{"formula": "Cu2MnSbO4", "sg": "P-3m1", "xc": "r2SCAN+U", "Cu local moment [μB]": -0.07, "Mn local moment [μB]": 3.89}
{"formula": "CeCuSi", "sg": "P63/mmc", "xc": "r²SCAN", "Ce local moment [μB]": 0.93, "expt.": "ordered moment 1.25 μB (polycrystal, for Ce, 2.5 K, neutron powder diffraction)"}
{"formula": "LaScZn2", "sg": "Fm-3m", "xc": "r²SCAN", "La local moment [μB]": 0.06, "Sc local moment [μB]": 0.16}
{"formula": "NbMo2Fe9", "sg": "R-3m", "xc": "r²SCAN", "Nb local moment [μB]": -0.60, "Mo local moment [μB]": -0.06}
{"formula": "K4La3PuS8", "sg": "R-3m", "xc": "r2SCAN+rVV10", "Pu local moment [μB]": 4.75}
{"formula": "Co2Rh3Pt3", "sg": "Pmmm", "xc": "r²SCAN", "Co local moment [μB]": 2.28}
{"formula": "Eu2RhIrSn4", "sg": "Amm2", "xc": "r²SCAN", "Rh local moment [μB]": -0.05, "Ir local moment [μB]": -0.07}
{"formula": "V6Mo3Cr", "sg": "P21/m", "xc": "r²SCAN", "Cr local moment [μB]": -1.62}